| compound | symmetry | system | functional | result | lab value |
|---|---|---|---|---|---|
| alpha-NbO₂ | - | - | hybrid DFT (HSE06) | calculated least direct gap 1.64 eV | - |
| Zn₃Ga₄Al₃Ge₃N₁₃ | #173 | - | hybrid DFT (HSE06) | calculated least direct gap 3.05 eV; calculated band gap with spin-orbit coupling 3.05 eV | - |
| LaYO₃ | #5 | - | hybrid DFT (HSE06) | calculated least direct gap 5.04 eV; calculated band gap with spin-orbit coupling 4.85 eV; density 5.55 g/cm³; energy above competing phases 27 meV/atom | - |
| RhAsSe | #198 | - | hybrid DFT (HSE06) | calculated least direct gap 1.96 eV; calculated band gap with spin-orbit coupling 1.51 eV | - |
| Cu(N₂)(AsF₆) | #62 | NM calculation | r2SCAN+rVV10 | calculated least direct gap 2.81 eV | - |
| Cd₃Sn₂TeI₄Br₄ | #156 | - | r2SCAN+rVV10 | calculated least direct gap 0.73 eV | - |
| Li₂Ca₂MgSiN₄ | #12 | - | DFT (r2SCAN) | calculated least direct gap 2.08 eV | - |
| ζ-V₂O₅ | - | - | hybrid DFT (HSE06) | calculated least direct gap 3.40 eV; density 3.42 g/cm³; energy above competing phases 40 meV/atom | V2O5 (Pmmn): smallest direct gap = 2.3 eV (powder, diffuse reflectance); V2O5 (rhombic, Pmmn): density = 3.357 g/cm³ (291 K) |
| CuGaI4 | I-4 | - | hybrid DFT (HSE06) | calculated least direct gap 3.03 eV; calculated band gap with spin-orbit coupling 2.72 eV | - |
| MgBe₂F₆ | #15 | - | hybrid DFT (HSE06) | calculated least direct gap 9.91 eV | - |
| ZnWN2 | P63mc | - | hybrid DFT (HSE06) | calculated least direct gap 1.99 eV; calculated band gap with spin-orbit coupling 0.58 eV | - |
| Mg₂ScSbO₆ | #148 | - | hybrid DFT (HSE06) | calculated least direct gap 5.85 eV; calculated band gap with spin-orbit coupling 5.75 eV | - |
| MnSc₂Mo₂O₁₂ | #60 | - | hybrid DFT (HSE06) | calculated least direct gap 1.90 eV | - |
| Zn₄Be₃H₄Te₅ | #1 | - | r2SCANh | calculated least direct gap 2.82 eV; density 4.75 g/cm³; energy above competing phases 21 meV/atom | - |
| alpha-CdP₂ | - | - | r2SCANh | calculated least direct gap 2.42 eV; calculated band gap with spin-orbit coupling 2.11 eV; density 4.14 g/cm³; energy above competing phases -47 meV/atom | density = 4.18 g/cm³ (α, single crystal, X-ray); CdP2 (P43212): band gap = 2.02 eV (single crystal, 293 K); CdP2 (phase not stated): band gap = 2.02 eV |
| alpha-quartz GeO2 | P3121 | - | hybrid DFT (HSE06) | calculated least direct gap 5.42 eV; calculated band gap with spin-orbit coupling 5.37 eV | band gap = 6.6 eV (hexagonal, quartz type) |